First-principles data

At the r2SCAN meta-GGA level, ordered SnS0.25Se1.75 in #156 (remark: doubtful: it includes the strain energy of another functional's geometry) shows a formation energy of -0.43 eV/atom.
According to rVV10, Ru6GeSi2 in P-62m has a density of states within about 0.2 eV of the Fermi level of 0.941 states/eV per atom.
At the DFT (PBEsol) level, TiSi3C4 in #38 shows a formation energy of -0.13 eV/atom.
At the PET-OMAD-S (machine-learned potential) level, Sc3LiIn3Si2 in #189 shows a lowest optical phonon at the zone centre (negative if imaginary) of 97.29 cm⁻¹.
At the WC level, Na2YBiTe4 in #10 (-2% (100) biaxial strain) shows an energy relative to the unstrained cell of 4.097 meV/atom and a mean in-plane stress, positive in tension of -1.061 GPa.
As measured, VIr3 (Pm-3m) has a volume of 13.85 Å³/atom (diffraction). According to BEEF-vdW, VIr3 in #221 has a volume of 14.2 Å³/atom.
According to PET-OMat-S+D3(BJ) (machine-learned potential), MgCdZn4Se6 in #25 has a bulk modulus of 57 GPa.
At the r2SCAN+rVV10 level, Mo2S2SeTe in P3m1 shows a density of 6.285 g/cm³, a mean distance to the nearest neighbour of 2.490 Å, a lattice constant a of 3.302 Å, a lattice constant c of 12.95 Å and a mean distance from the Mo site to its 6 nearest neighbours of 2.533 Å.
At the WC level, CuInS2 in #160 shows an energy relative to the I-42d structure of 68.85 meV/atom.
At the vdW-DF3-opt2 level, Sc3Te2Se in #164 (under uniaxial strain of -4.5% in the [0001] direction) shows a lowest optical phonon at the zone centre (negative if imaginary) of 103.6 cm⁻¹.
According to rev-vdW-DF2, Pt3Al in #225 has a volume of 15.3 Å³/atom.
At the r2SCAN meta-GGA level, V3Ru in #223 shows a resistivity at 300 K of 30.0 μΩ cm.
At the r2SCAN meta-GGA level, BaEu4Li in #123 shows an elastic constant C13 of 9.77 GPa, an elastic constant C33 of 21.57 GPa, an elastic constant C44 of 11.41 GPa, a largest spin moment on one atom of 7.594 μB, a Poisson's ratio (Hill average) of 0.246 and a longitudinal speed of sound in a polycrystal of 2.162 km/s.
At the HSE06 hybrid DFT level, KLa2NbO6 in #12 (-2% (001) biaxial strain) shows a theoretical band gap of 5.26 eV.
At the PET-OMat-S+D3(BJ) (machine-learned potential) level, InAl2P2N in Imm2 (remark: without LO-TO splitting) shows a highest zone-center phonon of 716 cm-1.
According to r2SCAN meta-GGA, SrPtAs2O8 in #12 has a lowest optical phonon at the zone centre (negative if imaginary) of 32.96 cm⁻¹, a mean electronic relative permittivity of 3.832 and a long-wavelength refractive index (mean over directions) of 1.958.
According to DFT-LDA, TaAu3 in #139 has a theoretical band gap of 0.00 eV.
According to DFT (PBEsol), Ag2HgGeTe4 in #82 (+1.5% biaxial strain parallel to (001), zero out-of-plane strain) has an energy relative to the unstrained cell of 4.172 meV/atom and a mean in-plane stress, positive in tension of 1.379 GPa.
According to r2SCAN meta-GGA, ordered AlP0.5Sb0.5 in #156 (under uniaxial strain of -3% in the [11-20] direction) has an energy relative to the unstrained cell of 7.826 meV/atom and a uniaxial stress, positive in tension of -3.419 GPa.
At the HISS level, TaV3C4 in #221 shows a volume of 9.3 Å³/atom.
According to DFT (PBEsol), AgZr6Sn in #187 (remark: doubtful) has a resistivity from phonons at 300 K (in the basal plane) of 134.5 μΩ cm, a resistivity from phonons at 300 K (along c) of 183.3 μΩ cm, an electron-phonon coupling constant λ of 0.787 and an electrons' mean free path at 300 K of 1.454 nm.
According to MACE-MPA-0 (machine-learned potential), CaAu2AgZn2 in #164 (-3% (0001) biaxial strain) (remark: without LO-TO splitting) has a highest zone-center phonon of 181 cm-1.
At the HSE06 hybrid DFT level, HgPbZn3S3Te2 in Cm shows a lowest optical phonon at the zone centre (negative if imaginary) of 20.45 cm⁻¹.
According to EAM (force field), PtAg3 in #221 (under uniaxial strain of -1% in the [001] direction) has a volume of 15.9 Å³/atom.